According to MACE-MPA-0 (machine-learned potential), BaSrCuO2Te in P4mm, No. 99 (1 + 1 superlattice) has a mean atomic volume of 21.2 Å³ per atom.
At the LDA (VWN) level, Co2Pt2CuNi in Pmm2 (1 + 1 superlattice) shows a spin polarization around the Fermi energy of -54.82 % and a largest single-site spin moment (m_max) of 1.814 μ_B.
At the LAK level, Zr2Ta2C2PN in P4/mmm, No. 123 (3 + 3 superlattice) shows an electronic density of states near the Fermi level (within about 0.4 eV) of 0.348 states/eV per atom.
At the AM05 level, rock-salt SrS in Fm-3m shows a calculated electronic band gap of 2.40 eV. When it is measured, the band gap is 4.3 eV (rock salt, indirect).
At the PET-OMAD-S (machine-learned potential) level, wurtzite InN shows a mean atomic volume of 15.5 Å³ per atom. Experiment gives it a volume of 15.39 Å³/atom (diffraction).
At the HSE level, a free-standing 2D crystal of InTe shows a calculated lowest direct band-gap energy E_dir of 2.351 eV.
According to MACE-MPA-0 (machine-learned potential), SnPbZrRuO6 in R3m, No. 160 (2 + 2 superlattice) has a mean atomic volume of 14.0 Å³ per atom.
At the LDA level, Sn2Ge2Se2TeS in Pm (2 + 2 superlattice) shows an electron effective mass m* of 0.23 m_0.
At the r²SCAN level, cubic CsCdCl3 in Pm-3m, No. 221 shows a formation enthalpy of -1.77 eV atom⁻¹. Experimentally, CsCdCl3 (6-layer polytype, P63/mmc) has a formation enthalpy of -1.81 eV/atom (powder, 298.1 K, solution calorimetry).
At the GGA-PBE level, AlW2 in Fmmm, No. 69 shows a mean atomic volume of 15.8 Å³ per atom.
At the PBE+D3(BJ) level, TaSnSe2S2 in Pm, No. 6 (1 + 1 superlattice) shows a mean atomic volume of 23.1 Å³ per atom.
According to GGA-PBEsol, CoPt2Ni2 in R3m has a mean atomic volume of 12.6 Å³ per atom.